Calculated properties

In the lab, Rh2CuSn (Fm-3m) shows a volume of 14.51 Å³/atom (diffraction). r2SCAN+SOC predicts that Rh2CuSn [P4/mmm, no. 123] has a mean atomic volume of 14.7 Å3/atom.
HSE06+D3 gives GaSeI [C2/m, no. 12] a mean atomic volume of 33.6 Å3/atom.
r2SCAN meta-GGA predicts that Ga2SiO5 [Pnnm, no. 58] has a mean atomic volume of 11.6 Å3/atom.
rev-vdW-DF2 gives TiWSi4 [F222, no. 22] a mean atomic volume of 14.0 Å3/atom.
TM gives InScTe [P4/nmm, no. 129] a mean atomic volume of 28.7 Å3/atom.
DFT-LDA predicts that Mg5ZnO6 [P-6m2, no. 187] has a mean atomic volume of 10.9 Å3/atom.
HSE06 hybrid DFT gives ZrNbSb [I4/mmm, no. 139] a mean atomic volume of 20.9 Å3/atom.
HSE06 hybrid DFT predicts that CsKTe [P42/mmc, no. 131] has a mean atomic volume of 53.8 Å3/atom.
As measured, InTe (Fm-3m) has a volume of 29.22 Å³/atom (diffraction). r2SCAN+D3(BJ) predicts that indium(II) telluride [P-6m2, no. 187] has a mean atomic volume of 36.0 Å3/atom.
WC gives Pb2SnS2Te [P-3m1] (+1.2% uniaxial strain along [0001]) a mean atomic volume of 27.3 Å3/atom.
r2SCAN+D3(BJ) predicts that HfZrTiSe6 [P3m1, no. 156] has a mean atomic volume of 24.2 Å3/atom.
HSE06 hybrid DFT gives BaLa2Co [R3m] a mean atomic volume of 37.9 Å3/atom.
r2SCAN meta-GGA predicts that MnNiO2 [Cmmm, no. 65] (remark: doubtful) has a mean atomic volume of 9.9 Å3/atom.
r2SCAN-L gives HfRu2B2 [I4/mmm] a mean atomic volume of 12.1 Å3/atom.
DFT (PBEsol) predicts that LuScGe2O7 [C2, no. 5] has a mean atomic volume of 12.9 Å3/atom.
When unstrained Cu3N (Pm-3m) is measured, the volume is 13.87 Å³/atom (diffraction). HSE06 hybrid DFT predicts that Cu3N [Pm-3m] (+0.75% biaxial strain in the (001) plane) has a mean atomic volume of 14.1 Å3/atom.
Measurements on SrAgP (P63/mmc) find a volume of 23.09 Å³/atom (diffraction). DFT (PBEsol) gives SrAgP [P-6m2, no. 187] a mean atomic volume of 22.8 Å3/atom.
vdW-DF3-opt2 gives Na2ZnSnS4 [I-42m, no. 121] a mean atomic volume of 24.8 Å3/atom.
optPBE-vdW gives MgNbIrZn [F-43m, no. 216] a mean atomic volume of 16.0 Å3/atom.
mBEEF gives ScGaAl2N4 [Cmmm, no. 65] a mean atomic volume of 9.4 Å3/atom.
In experiments on unstrained TiS3 (P21/m), the volume is 18.12 Å³/atom (293 K, diffraction). DFT-LDA gives titanium trisulphide [Cmcm, no. 63] ((010) biaxial strain, ε = -0.75%) a mean atomic volume of 17.3 Å3/atom.
In experiments on AgInTe2 (I-42d), the volume is 33.02 Å³/atom (diffraction). DFT (PBEsol) predicts that silver indium ditelluride [R3m, no. 160] has a mean atomic volume of 33.1 Å3/atom.
DFT (PBEsol) predicts that BaCu2SiS3Se [P1, no. 1] has a mean atomic volume of 22.1 Å3/atom.
PET-OMAD-S (machine-learned potential) predicts that Rb2HfCl4Br2 [I4/m, no. 87] has a mean atomic volume of 30.5 Å3/atom.